According to HSE06@PBE, SiGe$_{3}$O$_{8}$ [C2] ((010) biaxial strain, ε = -1.6%) has a calculated bandgap of 5.51 eV. At the GGA-PBE level, Fe$_{7}$Co [C2/m] (uniaxial [001] strain of +1.5%) shows a calculated bandgap of 0.00 eV. At the r²SCAN level, alpha-CsCl (at p = 1 GPa) shows a calculated bandgap of 5.81 eV. When CsCl (Pm-3m) at ambient pressure is measured, the band gap is 8.3 eV. At the HSE06@PBE level, Ag$_{6}$STeBr$_{2}$ [C2] shows a calculated bandgap of 1.29 eV. At the non-SCC DFTB (tight binding) level, CH [P$\bar{3}$m1] ([11$\bar{2}$0]–[1$\bar{1}$00] shear strain: +4.5%) shows a calculated bandgap of 10.30 eV. At the TPSS level, Au3Cd [Fm-3m] shows a calculated bandgap of 0.00 eV. At the GGA-PBE level, Sr₂NbAuO₆ [Fm3̄m] shows a calculated bandgap of 0.00 eV. At the r²SCAN level, GeSc$_{2}$Se$_{2}$Te$_{2}$ [I$\bar{4}$m2] shows a calculated bandgap of 0.34 eV. According to GGA-PBE, cubic Na$_{2}$S has a calculated bandgap of 2.47 eV. According to LAK, Cd$_{2}$SeTe [P3m1] has a calculated bandgap of 0.74 eV. According to GGA-PBEsol, Pb$_{2}$SbBr [P3m1] (fixed Pb$_{2}$SbI cell) has a calculated bandgap of 0.41 eV. At the HSE06@PBE level, an atomically thin sheet of Al$_{5}$Ga$_{3}$Te$_{4}$Se$_{4}$ (ε$_{biax}$ = +0.8% in plane) shows a calculated bandgap of 2.00 eV. According to r²SCAN, ZnTe$_{2}$O$_{5}$ [Pbcn] has a calculated bandgap of 2.72 eV. According to PBE+D3(BJ), ZnAs [Pbca] (+1.2% uniaxial strain along [010]) (remark: doubtful: the k-points may have missed a band edge, or a crossing of bands) has a calculated bandgap of 0.31 eV. Experiment gives unstrained ZnAs (Pbca) a band gap of 0.9 eV (diffuse reflectance). According to HSE06@PBE, InAlPAs [R3m] (+2% biaxial strain in the (0001) plane, other dimensions held) has a calculated bandgap of 1.33 eV. According to HSE06@PBE, MgZnSe2 [P-4m2] (-0.5% biaxial strain in the (100) plane) has a calculated bandgap of 2.65 eV.